When cubic TaSn in F-43m is calculated with DFT (LDA), the mean atomic volume is 29.2 A^3/atom.
In the lab, C20H14N2O8 (P-1) shows a volume of 9.84 Å³/atom (296 K, diffraction). When triclinic C20H14N2O8 in P-1 is calculated with r2SCAN+D3(BJ), the mean atomic volume is 9.4 A^3/atom.
When unstrained ZnSe (F-43m) is measured, the volume is 22.55 Å³/atom (diffraction). We ran PET-MAD-S 1.6+D3(BJ) (machine-learned potential) on hexagonal zinc selenide (ZnSe) in P6_3mc (-1.6% [11-20] uniaxial strain) and found that its mean atomic volume is 22.2 A^3/atom.
We ran DFT-r2SCAN on hexagonal Sc3RuCo2Ga3 in P-62m (remark: doubtful) and found that its mean atomic volume is 15.8 A^3/atom.
We ran DFT-PBEsol on tetragonal ordered Mg0.4Cd0.6S in I-4m2 and found that its mean atomic volume is 23.8 A^3/atom.
When triclinic Zr3GeP in P-1 is calculated with PET-OMAD-S (machine-learned potential), the mean atomic volume is 19.7 A^3/atom.
In experiments on NbSe2 (P63/mmc), the volume is 21.44 Å³/atom (diffraction). We ran DFT (LDA) on 2H-niobium diselenide and found that its mean atomic volume is 21.0 A^3/atom.
We ran DFT-r2SCAN on orthorhombic Hf2SnO in Fdd2 (at 4 gigapascals) and found that its mean atomic volume is 17.7 A^3/atom.
Experimentally, InSb (F-43m) at ambient pressure has a volume of 33.98 Å³/atom (diffraction). When InSb in Cmcm (at 2 GPa) is calculated with PET-OMAD-S (machine-learned potential), the mean atomic volume is 26.0 A^3/atom.
When monoclinic NiPtAg4Cu10 in Pm is calculated with SevenNet-l3i5 (machine-learned potential), the mean atomic volume is 13.7 A^3/atom.
We ran GFN1-xTB (tight binding) on monoclinic TaW7 in C2/m and found that its mean atomic volume is 16.6 A^3/atom.
We ran PET-OMat-S (machine-learned potential) on hexagonal NiCoPd3Al in P-6m2 and found that its mean atomic volume is 13.8 A^3/atom.
When orthorhombic SnPb2STe2 in Imm2 is calculated with DFT-r2SCAN, the mean atomic volume is 31.5 A^3/atom.
We ran PET-OMat-S (machine-learned potential) on Fe3Cu4 in R3 (+3% biaxial strain in the (10-10) plane) and found that its mean atomic volume is 12.2 A^3/atom.
When tetragonal Ti3Ru2Ir in I4/mmm (+2.4% equibiaxial strain in (001)) is calculated with DFT-r2SCAN, the mean atomic volume is 15.0 A^3/atom.
When orthorhombic aluminum titanate (Al2TiO5) in Pnnm (+3% equibiaxial strain in (010)) is calculated with DFT-r2SCAN, the mean atomic volume is 12.1 A^3/atom.
When rhombohedral As2SSe2 in R-3m (at 8 gigapascals) is calculated with DFT (LDA), the mean atomic volume is 18.7 A^3/atom.
When In3P2Sb in I4/mmm (at 2 GPa) is calculated with DFT-r2SCAN, the mean atomic volume is 22.8 A^3/atom.
We ran DFT-PBEsol on CuAl5 in P-3m1 and found that its mean atomic volume is 15.2 A^3/atom.
Measurements on SrZrO3 (Pnma) at ambient pressure find a volume of 13.79 Å³/atom (diffraction). We ran PET-MAD-S 1.6 (machine-learned potential) on tetragonal perovskite strontium zirconate (at 3 gigapascals) and found that its mean atomic volume is 13.6 A^3/atom.
When cubic Ge7C in P-43m is calculated with GFN1-xTB (tight binding), the mean atomic volume is 21.3 A^3/atom.
We ran DFT-PBEsol on WCo2Pt in I-4m2 (spins ferromagnetic) and found that its mean atomic volume is 12.6 A^3/atom.
When Cs2LiNF6 in Fm-3m (at 3 GPa) is calculated with DFT-PBEsol, the mean atomic volume is 13.9 A^3/atom.
When monoclinic Ba2AcLaO4I2 in Pm (Amm2-type order, 76% pairs of dissimilar atoms) is calculated with MACE-MPA-0 (machine-learned potential), the mean atomic volume is 28.1 A^3/atom.